IrPt2Al2 in C2/m; DFT-HSE06; theoretical band gap 0.0 eV
MgWRh2 in P4/mmm, +4.5% biaxial strain in the (100) plane, other dimensions held; DFT-PBEsol; density of states within about 0.2 eV of the Fermi level 0.703 states/eV per atom; mean Fermi velocity 4.577 10⁵ m/s; energy relative to the unstrained cell 64.44 meV/atom; mean in-plane stress, positive in tension 13.97 GPa
TiSiC2 in P3m1, -3% uniaxial strain along [0001]; OFR2; theoretical smallest direct gap 1.157 eV
NaZr2PTe2 in R-3m, on the lattice of NaZr2AsTe2; DFT (LDA); theoretical band gap 0.0 eV
Ti4MoCu3 in P4/mmm; DFT-PBEsol; volume 14 Å³/atom
CuC2NH2Br in P-1; PET-MAD-S 1.6+D3(BJ) (machine-learned potential); volume 13 Å³/atom; vs experiment: volume = 13.89 Å³/atom (120 K, diffraction)
In5As4Sb in I-4; DFT-HSE06; theoretical band gap 0.3 eV
MnS2 in R-3m; DFT (LDA) (remark: doubtful); lowest optical phonon at the zone centre (negative if imaginary) 260.4 cm⁻¹
Cs3NaMoWO8 in P3m1, +0.5% biaxial strain in the (0001) plane; DFT-r2SCAN; energy relative to the unstrained cell 0.207 meV/atom; mean in-plane stress, positive in tension 0.324 GPa
ScInN2 in R-3m, -1.5% biaxial strain in the (0001) plane; PBEsol on HSE06 bands + SOC; electron mobility at 300 K (mean over directions) 251.2 cm²/(V s); electron mobility at 300 K (in the strained plane, on average) 266.9 cm²/(V s); electron mobility at 300 K (normal to the strained plane) 219.8 cm²/(V s); hole mobility at 300 K (mean over directions) 194.5 cm²/(V s); hole mobility at 300 K (in the strained plane, on average) 253.2 cm²/(V s); hole mobility at 300 K (normal to the strained plane) 77.05 cm²/(V s)
ZnAg2SiTe4 in I-42m; DFT-HSE06; theoretical band gap 0.9 eV
Si5Sn in I-4m2; vdW-DF3-opt2; elastic Debye temperature 464.9 K
LaLiSTe in R-3m; HSE12s; lowest optical phonon at the zone centre (negative if imaginary) 53.72 cm⁻¹
BaPbCl4 in P4/mmm; DFT-r2SCAN; lowest optical phonon at the zone centre (negative if imaginary) 20.88 cm⁻¹; mean electronic relative permittivity 3.462; long-wavelength refractive index (mean over directions) 1.861; birefringence (extraordinary less ordinary index) -0.035
Sc2PdAl6 in P-3m1; DFT-PBEsol; density of states within about 0.2 eV of the Fermi level 0.491 states/eV per atom; shear modulus (Hill average) 36.68 GPa; Young's modulus (Hill average) 97.52 GPa; elastic constant C11 167.2 GPa; elastic constant C12 52.17 GPa; elastic constant C13 74.03 GPa
ZrNb2TaS8 in P3m1; DFT-r2SCAN (remark: doubtful: the cells may be in different spin or electronic states, so their differences needn't come from the stated change); density of states within about 0.4 eV of the Fermi level 0.533 states/eV per atom